{"compound": "ordered Fe4CoSn0.5Si0.5", "space_group": "I4/mmm, tetragonal", "method": "DFT (PBEsol)", "volume [Å³/atom]": 11.5}
{"compound": "Ti4Mo3Cu", "space_group": "Pmmm", "method": "BEEF-vdW", "density of states within about 0.2 eV of the Fermi level [states/eV per atom]": 1.122}
{"compound": "2H-Si", "system": "+1% biaxial strain parallel to (11-20)", "method": "DFT (r2SCAN)", "remark": "without LO-TO splitting", "top optical phonon [cm-1]": 508, "expt.": "unstrained Si (4-layer polytype, P63/mmc): highest zone-centre phonon = 516 cm⁻¹ (powder, Raman at room temperature)"}
{"compound": "Zn5MgS2Se4", "space_group": "Cm, monoclinic", "system": "uniaxial [001] strain of -1.5%, laterally clamped", "method": "MACE-MPA-0 (machine-learned potential)", "energy relative to the unstrained cell [meV/atom]": 1.807, "uniaxial stress, positive in tension [GPa]": -1.692}
{"compound": "Ti3NbNi2", "space_group": "P4/mmm", "method": "DFT (PBEsol)", "energy of formation [eV/atom]": -0.23}
{"compound": "CaScNi2As2", "space_group": "P-3m1", "method": "MS1", "density of states within about 0.2 eV of the Fermi level [states/eV per atom]": 0.617}
{"compound": "Sc4PSe3", "space_group": "Pm-3m, cubic", "system": "-2% biaxial strain parallel to (111)", "method": "DFT (r2SCAN)", "lattice constant a [Å]": 5.381, "density [g/cm³]": 4.776, "mean distance to the nearest neighbour [Å]": 2.691, "shortest distance from Se to its first shell of neighbours [Å]": 2.691, "longest distance from Se to its first shell of neighbours [Å]": 2.691, "strain normal to the (111) plane [%]": 1.882}
{"compound": "Zn3HgCd2S6", "space_group": "P3m1, trigonal", "system": "+1% biaxial strain parallel to (10-10)", "method": "Stillinger-Weber (force field)", "volume [Å³/atom]": 22.5}